First-principles data

DFT (LDA) predicts that the (110) surface of LiAlH4 [P-43m] (11.3 Å film) has an ionization potential (IP) of 7.11 eV. DFT-PBE predicts that the (100) surface plane of As1 Be1 Li1 [No. 129] (9.4 Å thin film) has an ionization potential (IP) of 4.21 eV. PBE+D3(BJ) gives an ultrathin sheet of 1T-platinum diselenide [No. 164] (2-layer) an ionization potential (IP) of 4.80 eV. DFT-PBEsol gives the (10-10) surface plane of lutetium fluoride [No. 164] (13.4 Å thin film) an ionization potential (IP) of 8.75 eV. HSE06@PBE predicts that the (110) surface plane of rock-salt lithium fluoride (12.9 Å thin film) has an ionization potential (IP) of 8.96 eV. As measured, LiF (Fm-3m) has an ionisation energy of 12.3 eV (approximate; called work function, vacuum level to valence band top). DFT-PBEsol gives the (100) surface plane of Hf1 O4 Sn1 [No. 65] (10.1 Å thin film) an ionization potential (IP) of 7.29 eV. PBE+D3(BJ) gives an ultrathin sheet of B2 Hg3 O6 [No. 167] (1 layer thick) an ionization potential (IP) of 6.50 eV. PBE+D4 predicts that the (110) surface of B2 KCl [Pm-3m] (8.1 Å film) has an ionization potential (IP) of 5.40 eV. In the lab, KCl (Fm-3m) shows an ionisation energy of 8.72 eV (photoelectric threshold). PBE+D3(BJ) gives the (010) surface plane of Mg1 O4 Zn3 [No. 8] (6.5 Å thin film) an ionization potential (IP) of 5.97 eV. DFT (LDA) gives an ultrathin sheet of β-indium monoselenide (2-layer) an ionization potential (IP) of 5.89 eV. PBEsol+D3(BJ) gives the (100) surface plane of rutile germanium dioxide (4.5 Å thin film) an ionization potential (IP) of 8.61 eV. r2SCAN+rVV10 gives an ultrathin sheet of germanium disulfide [No. 137] (1 layer thick) an ionization potential (IP) of 5.88 eV. DFT (r2SCAN) predicts that the (11-20) surface of SrZn2Sb2 [P-3m1] (6.7 Å film) has an ionization potential (IP) of 3.89 eV. HSE06@PBE gives the (110) surface plane of Al1 As1 I1 Na1 [No. 69] (14.7 Å thin film) an ionization potential (IP) of 4.62 eV. PBEsol+D3(BJ) gives an ultrathin sheet of S1 Se1 Sn1 [No. 8] (2-layer) (remark: doubtful) an ionization potential (IP) of 5.99 eV. HSE06@PBE gives an ultrathin sheet of arsenic trisulfide [No. 2] (1 layer thick) an ionization potential (IP) of 6.24 eV. PBE+D3(BJ) predicts that an ultrathin sheet of Ga1 In1 Se1 Te1 [No. 8] (1 layer thick) has an ionization potential (IP) of 5.45 eV. HSEsol gives the (110) surface plane of zinc-blende aluminum phosphide (7.8 Å thin film) an ionization potential (IP) of 6.29 eV. r2SCAN+D4 gives a sheet of CdCl2 [R-3m] (5 layers) an ionization potential (IP) of 8.32 eV. DFT (r2SCAN) predicts that the (001) surface plane of Ga1 N3 Sc2 [No. 139] (19.7 Å thin film) has an ionization potential (IP) of 3.58 eV. HSE06@PBE gives an ultrathin sheet of antimony selenide [No. 62] (1 layer thick) an ionization potential (IP) of 5.48 eV. As measured, Sb2Se3 (orthorhombic, Pbnm setting, Pnma) has an ionisation energy of 5.13 eV ((100) face, XPS valence band edge and secondary electron cut-off). DFT (LDA) gives the (10-10) surface of hexagonal InGaO3 [P63/mmc] (5.7 Å film) an ionization potential (IP) of 6.65 eV. DFT-PBE gives the (010) surface plane of lithium hafnate [No. 15] (4.5 Å thin film) an ionization potential (IP) of 4.82 eV. DFT-PBE gives the (11-20) surface plane of Se2 Sn3 Te1 [No. 164] (4.4 Å thin film) an ionization potential (IP) of 4.79 eV. rev-vdW-DF2 predicts that an ultrathin sheet of Ge1 S2 Sn1 [No. 11] (1 layer thick) has an ionization potential (IP) of 5.01 eV. DFT-PBE predicts that the (010) surface plane of Nb1 O5 Ta1 [No. 11] (7.7 Å thin film) has an ionization potential (IP) of 6.45 eV. HSE06@PBE gives the (0001) surface plane of alpha-quartz silica (7.3 Å thin film) an ionization potential (IP) of 9.88 eV. When SiO2 (amorphous) is measured, the ionisation energy is 9.4 eV. DFT-PBE predicts that the (11-20) surface plane of Cr1 Cs1 S2 [No. 166] (7.3 Å thin film) has an ionization potential (IP) of 2.71 eV. DFT (r2SCAN) predicts that the (11-20) surface of GaAlP2 [P3m1] (9.6 Å film) has an ionization potential (IP) of 5.86 eV. DFT-PBEsol gives the (11-20) surface plane of Al1 As1 Ga1 N1 [No. 156] (3.6 Å thin film) an ionization potential (IP) of 5.51 eV. DFT (LDA) gives the (10-10) surface plane of 2H-gallium antimonide (7.5 Å thin film) an ionization potential (IP) of 4.68 eV. Experimentally, GaSb (F-43m) has an ionisation energy of 4.91 eV. HSE03 predicts that the (11-20) surface plane of Br1 Cl3 Mg2 [No. 187] (4.3 Å thin film) has an ionization potential (IP) of 7.77 eV.